Calculated properties

scandium yttrium aluminum oxide (ScYAl2O6) (I-42m, No. 121) | MACE-MPA-0 (machine-learned potential) | energy of formation -3.3 eV per atom
lanthanum titanium gallium sulfide (La2TiGaS6) (Fm-3m, No. 225) | PBEsol | density 4.787 g/cm³ | mean distance to the nearest neighbour 2.524 Å | lattice constant a 9.343 Å | mean distance from the Ga site to its 6 nearest neighbours 2.328 Å
h-BN (P63/mmc, No. 194) | GW (G0W0@PBE) | theoretical band gap 4.9 eV [lab value: band gap = 6.4 eV (hexagonal, approximate)]
hafnium tin sulfide (HfSnS4) (Cmmm, No. 65) | PBE | density of states within about 0.2 eV of the Fermi level 0.062 states/eV per atom
intermetallic CoAl7 (P2/m, No. 10), (001) biaxial strain, ε_∥ = +3%, ε_⊥ = 0 | PBE | theoretical band gap 0.0 eV
lead lanthanum tantalum oxide (Pb2LaTaO6) (Pmm2, No. 25) | rVV10 | density 7.784 g/cm³ | mean distance to the nearest neighbour 2.112 Å | lattice constant a 4.025 Å | lattice constant b 8.056 Å | lattice constant c 5.462 Å | mean distance from the La site to its 5 nearest neighbours 2.341 Å
AuCu3In2 (P-6m2) | MACE-MPA-0 (machine-learned potential) | volume 17 Å³ per atom
NaCl-type YAs | PET-MAD-S 1.6 (machine-learned potential) | volume 25 Å³ per atom [lab value: volume = 24.21 Å³/atom (diffraction)]
TaMoS3Se (P-3m1), -1.2% uniaxial strain along [11-20] | PBE+D3(BJ) | mean transverse strain 0.233 %
zirconium titanium nitride (ZrTiN2) (P4/mmm, No. 123), (110) in-plane biaxial strain of -1% | PBE | density of states within about 0.2 eV of the Fermi level 0.397 states/eV per atom | mean Fermi velocity 7.600 10⁵ m/s | energy relative to the unstrained cell 4.378 meV/atom | mean in-plane stress, positive in tension -6.600 GPa
intermetallic PtAg3 (Pnnm, No. 58) | PET-OMat-S (machine-learned potential) | volume 17 Å³ per atom
manganese hafnium tin oxide (Mn2HfSnO6) (R3, No. 146) | PBE | largest spin moment on one atom 4.393 μB